DFT-HSE06 predicts that UNi4Zn (space group #216) (under biaxial strain of +0.8% in the (001) plane) has a calculated band gap of 0.00 eV. DFT-HSE06 gives MnRh5Cu2 (space group #139) (under biaxial strain of -0.8% in the (100) plane) (remark: doubtful) a volume of 13.3 Å³ per atom. DFT-PBEsol predicts that TiRuPt2Si5 (space group P3m1) has a formation energy of -0.56 eV per atom. TM predicts that LaReIn5 (space group #123) has a formation energy of -0.12 eV per atom. DFT-r2SCAN predicts that SnGeO4 (space group #65) (under biaxial strain of -1.2% in the (100) plane) has a lattice constant a of 6.473 Å, a lattice constant b of 6.472 Å, a lattice constant c of 3.014 Å, a density of 6.717 g/cm³, a mean distance to the nearest neighbour of 1.918 Å and a shortest distance from Ge to its first shell of neighbours of 1.881 Å. rev-vdW-DF2 predicts that TeAsCl (space group #156) has a lowest optical phonon at the zone centre (negative if imaginary) of 99.98 cm⁻¹. DFT-r2SCAN predicts that Rh4CoNiAl6 (space group C2/m) has a calculated band gap of 0.00 eV. DFT-r2SCAN predicts that a sheet of Nb2MoS6 has a formation energy of -1.11 eV per atom. DFT-r2SCAN predicts that LiMnIrO6 (space group #162) has a net magnetic moment of 0.22 μB per atom. rev-vdW-DF2 predicts that Mo2VTe6 (space group #12) has a volume of 25.8 Å³ per atom. DFT-PBEsol predicts that RuZn7 (space group #225) (+1% uniaxial deformation along [001]) has a volume of 13.6 Å³ per atom. PET-OMAD-S (machine-learned potential) gives Zr2WNb2C5 (space group #166) a shear modulus (Hill average) of 157.1 GPa, a Young's modulus (Hill average) of 393.9 GPa, an elastic constant C11 of 461.8 GPa, an elastic constant C12 of 154.6 GPa, an elastic constant C13 of 182.7 GPa and an elastic constant C33 of 434.3 GPa. DFT-HSE06 predicts that ScHfAu4Si2 (space group Amm2) (-2.4% biaxial strain in the (001) plane) has a volume of 17.0 Å³ per atom. DFT-PBEsol gives corundum-type Mg4Ta2O9 (space group P-3c1) (P-3c1 order with 50% unlike pairs) a calculated smallest direct gap of 4.234 eV. LDA+SOC gives UReB3 (space group #194) (under biaxial strain of +3.6% in the (0001) plane) a lowest optical phonon at the zone centre (negative if imaginary) of 123.8 cm⁻¹. DFT (LDA) gives Os2CoGe (space group #216) a net magnetic moment of 0.38 μB per atom. DFT-HSE06 predicts that NbTaCo3Ir (space group #160) (remark: doubtful) has a volume of 14.1 Å³ per atom. DFT-r2SCAN predicts that Mn2IrCo2PtAl2 (space group #115) has a bulk modulus of 192 GPa. SCAN gives RhNiZnGa (space group #216) a density of states within about 0.2 eV of the Fermi level of 0.469 states/eV per atom and a mean Fermi velocity of 4.719 10⁵ m/s. DFT (LDA) gives Mg3Cd2ZnSe6 (space group #115) a hole mass (harmonic mean over directions) of 0.349 m_e. DFT-r2SCAN predicts that ThSF2 (space group #59) has a lattice constant a of 4.117 Å, a lattice constant b of 5.261 Å, a lattice constant c of 5.996 Å, a density of 7.724 g/cm³ and a mean distance to the nearest neighbour of 2.555 Å. DFT (LDA) gives LaMgAl4 (space group #216) a volume of 20.0 Å³ per atom. PBEsol+SOC gives FeS (iron monosulfide) (space group #187) (3 GPa) (remark: not the ground state) a calculated band gap of 0.00 eV. In experiments on FeS (hexagonal troilite, P-62c) at ambient pressure, the band gap is 0.04 eV. DFT-r2SCAN gives TaNbInB (space group #164) a volume of 16.4 Å³ per atom.